Benchmark for Pb2NbO2(SeO3)2Cl (P21)

Volume
- calculated, r2SCANh: 16.71 Å³/atom
- calculated, r2SCAN+D3: 16.37 Å³/atom
- calculated, rVV10: 16.83 Å³/atom
- calculated, r2SCAN: 16.77 Å³/atom
- calculated, LDA: 15.54 Å³/atom
- calculated, HSEsol: 16.33 Å³/atom
- calculated, optB86b-vdW: 16.47 Å³/atom
- calculated, BLYP: 18.88 Å³/atom
- calculated, vdW-DF-cx: 16.31 Å³/atom
- calculated, PBE0: 17.22 Å³/atom
- calculated, PBEsol: 16.45 Å³/atom
- calculated, HSE06: 17.27 Å³/atom
- calculated, PBE: 17.74 Å³/atom
- calculated, MS2: 16.69 Å³/atom
- expt.: 16.40 Å³/atom (293 K, diffraction)